When an isolated sheet of monoclinic Sn3S5Se (space group #8) (1 layer) is calculated with PET-OMat-S+D3(BJ) (machine-learned potential), the formation energy is -0.4 eV/atom.
When trigonal Sn2AuLi (space group #164) is calculated with DFT-PBEsol, the formation energy is -0.3 eV/atom.
We ran SevenNet-l3i5 (machine-learned potential) on rhombohedral Si7Ge (space group #146) and found that its formation energy is 0.2 eV/atom.
When Ti2N2O (space group Cmc21) is calculated with DFT-PBEsol (remark: doubtful: it includes the strain energy of another functional's geometry), the formation energy is -1.8 eV/atom.
We ran WC on rhombohedral TaTiC2 (space group #166) (remark: doubtful: it includes the strain energy of another functional's geometry) and found that its formation energy is -0.9 eV/atom.
When orthorhombic Ca2Sr2SiGe (space group #31) is calculated with DFT-PBEsol, the formation energy is -0.6 eV/atom.
We ran WC on trigonal Sn6CuAu2Pd3 (space group #164) (remark: doubtful: it includes the strain energy of another functional's geometry) and found that its formation energy is -0.4 eV/atom.
We ran DFT-PBE on monoclinic Sn2GeSeTe2 (space group #8) and found that its formation energy is -0.3 eV/atom.
We ran DFT (LDA) on an isolated sheet of orthorhombic Sn3CdO4 (space group #38) (1 layer) and found that its formation energy is -1.1 eV/atom.
We ran PBEsol+D3(BJ) on Hg2Mg3Zn3S4Se4 (space group P1) (remark: doubtful: it includes the strain energy of another functional's geometry) and found that its formation energy is -0.8 eV/atom.
When monoclinic NbTaP2 (space group #8) is calculated with DFT-PBE, the formation energy is -1.0 eV/atom.
When tetragonal Ga3Ir (space group #136) is calculated with DFT-PBEsol, the formation energy is -0.4 eV/atom. Experimentally, Ga3Ir (P42/mnm) has a formation enthalpy of -165 kJ/mol, or -0.427 eV/atom (298 K, direct synthesis calorimetry).
We ran DFT-PBEsol on lautite (CuAsS) (space group #62) and found that its formation energy is -0.1 eV/atom. In the lab, CuAsS (Pnma) shows a formation enthalpy of -64.11 kJ/mol, or -0.2215 eV/atom (298 K, EMF with Cu+ solid electrolyte).
When alpha-molybdic oxide is calculated with DFT (LDA) (remark: doubtful: it includes the strain energy of another functional's geometry), the formation energy is -2.1 eV/atom. In experiments on MoO3 (Pnma), the formation enthalpy is -745.6 kJ/mol, or -1.932 eV/atom (MoO3 type, 298 K).
We ran DFT-PBE on monoclinic AlCo8NbTa2 (space group #12) and found that its formation energy is -0.3 eV/atom.
When rhombohedral TiZr2Sc4O12 (space group #148) is calculated with DFT (LDA) (remark: doubtful: it includes the strain energy of another functional's geometry), the formation energy is -3.7 eV/atom.
When trigonal HfSeTe (space group #156) is calculated with optB88-vdW (remark: doubtful: it includes the strain energy of another functional's geometry), the formation energy is -1.1 eV/atom.
When monoclinic Si2GeN4 (space group #11) is calculated with WC (remark: doubtful: it includes the strain energy of another functional's geometry), the formation energy is -0.8 eV/atom.
We ran PBEsol+D3(BJ) on tetragonal Zn4CdSe5 (space group #119) (remark: doubtful: it includes the strain energy of another functional's geometry) and found that its formation energy is -0.6 eV/atom.
When monoclinic Pb3SO6 (space group #11) is calculated with rev-vdW-DF2, the formation energy is -1.5 eV/atom. As measured, it has a formation enthalpy of -1373.1 kJ/mol, or -1.4231 eV/atom (298 K).
When monoclinic GaIn3P3As (space group #8) is calculated with PBE+rVV10L (remark: doubtful: it includes the strain energy of another functional's geometry), the formation energy is -0.2 eV/atom.
We ran DFT-PBE on rhombohedral GaAlAsBi (space group #160) and found that its formation energy is -0.1 eV/atom.
We ran PBE+D3(BJ) on an isolated sheet of rhombohedral In2TeSe (space group #160) (1 layer) and found that its formation energy is -0.3 eV/atom.
When Ge2Sc2SeTe4 (space group Cm) is calculated with PET-OMat-S (machine-learned potential), the formation energy is -0.7 eV/atom.